Simulation summary

r2SCAN predicts that Li₂BaCaI₆ [No. 38] has a computed band gap of 3.46 eV. HSEsol predicts that Cd₄Br₃Cl₅ [No. 6] has an energy of formation of -1.16 eV per atom. r2SCAN predicts that NiPdAl₃ [No. 156] has a volume of 14.7 Å³ per atom. r²SCAN+U+rVV10 gives CsVCl₃ [No. 194] an energy of formation of -1.98 eV per atom. r2SCAN predicts that Sc₄AlAs [No. 107] has a largest atomic moment of 0.22 μB, a magnetisation of 0.09 T, a size of the spin polarisation at Fermi level of 25 % and a lead of parallel spins over the best other order of 6 meV per magnetic atom. r²SCAN+U predicts that MnO(OH)₂ [No. 40] has a density of 3.44 g/cm³ and an energy above competing phases of 127 meV/atom. When MnO(OH)2 (amorphous) is measured, the density is 2.58 g/cm³. PBEsol gives CaHf2TaN5 [Cm] a volume of 12.9 Å³ per atom. HSE06 gives Cs₂NbOF₅ [No. 107] a computed band gap of 6.33 eV. r2SCAN gives Li₂Ca [No. 70] a volume of 28.6 Å³ per atom. In the lab, Li2Ca (Fd-3m) shows a volume of 28.94 Å³/atom (diffraction). r²SCAN+rVV10 gives VCl₂ [No. 227] a volume of 21.1 Å³ per atom. r2SCAN gives Li₆Cu₂Zn₃O₈ [No. 25] a density of 4.34 g/cm³, an energy above competing phases of 56 meV/atom and a cohesive energy of 3.93 eV/atom. r²SCAN+U predicts that Mn₂OCl₂ [No. 70] has a density of 3.57 g/cm³. r²SCAN, on the structure from r²SCAN gives LuHfHO₃ [No. 4] an electronic permittivity in r2SCAN of 4.36. r2SCAN predicts that NiAl₂ [No. 225] has a density of 4.18 g/cm³, a cohesive energy of 4.39 eV/atom and a states at Fermi level of 0.415 per eV per atom. r²SCANh gives CuFeO₂ [No. 9] an energy of formation of -1.24 eV per atom. Experiment gives CuFeO2 (R-3m) a formation enthalpy of -512.9 kJ/mol (298 K). PBE gives Zn₄N₂IBr [No. 26] a computed least direct gap of 1.67 eV.